crystal	space group	system	method	remark	result	expt.
cubic palladium disulfide	-	-	r²SCAN+SOC	-	DOS within ~0.4 eV of E_F 0.546 states/eV per atom	-
GeSi7TaW3	Cm	+4.5% [010] uniaxial strain	DFT (r2SCAN)	-	E_strain 23.89 meV/atom; uniaxial stress (tension positive) 12.80 GPa	-
B2 cesium iodide	-	at a pressure of 3 GPa	PET-OMat-S (machine-learned potential)	-	mean atomic volume 42.2 Å3/atom	CsI (Pm-3m) at ambient pressure: volume = 47.62 Å³/atom (diffraction)
SnSe (tin selenide)	Cmcm	in the PbSe lattice	HSE06@PBE	-	theoretical lowest direct bandgap 0.846 eV	unstrained SnSe (Pnma): smallest direct gap = 1.3 eV
Mg2SnSiN4	I-4	+1% biaxial strain in the (001) plane	HSE06@PBE	-	theoretical bandgap energy 3.33 eV	-
beta-Sn-type indium antimonide	-	-0.8% isotropic strain within the (001) plane	DFT (PBEsol)	-	theoretical bandgap energy 0.00 eV	unstrained InSb (sphalerite, F-43m): band gap = 0.18 eV (at Γ)
AlAsInP	P3m1	-	TPSS	-	formation energy per atom -0.34 eV/atom	-
CaSO4 (calcium sulfate)	F-43m	at a pressure of 1 GPa	DFT (PBEsol)	-	theoretical bandgap energy 5.21 eV	-
IrCo3	Cmc21	-	DFT (PBE)	-	formation energy per atom 0.01 eV/atom	-
rutile hafnium oxide	-	-	TPSS	doubtful: it includes the strain energy of another functional's geometry	ΔE relative to Pca21 31.76 meV/atom	-
SSe3Sn2	P-3m1	+3% biaxial strain parallel to (0001), zero out-of-plane strain	DFT-LDA	doubtful: the gap is so narrow that the bands may be crossed or inverted	theoretical bandgap energy 0.14 eV	-
CIn2KP	P4mm	-0.75% isotropic strain within the (110) plane	DFT (r2SCAN)	-	E_strain 0.890 meV/atom; average in-plane stress (σ_xx + σ_yy)/2 (tensile > 0) -0.649 GPa	-
Cu2GaInO4	P-3m1	-	DFT (PBEsol)	-	elastic stiffness constant C33 414.2 GPa; elastic stiffness constant C44 22.60 GPa	-
In2N7Sc5	Immm	-	DFT (PBEsol)	-	mean atomic volume 11.6 Å3/atom	-
PPbSr	P-6m2	at a pressure of 4 GPa	DFT (r2SCAN)	-	DOS within ~0.2 eV of E_F 0.314 states/eV per atom; ⟨v_F⟩ 6.765 10⁵ m/s	-
BrPb2Sb	P3m1	-	DFT (r2SCAN)	-	m_e* 0.40 m_e	-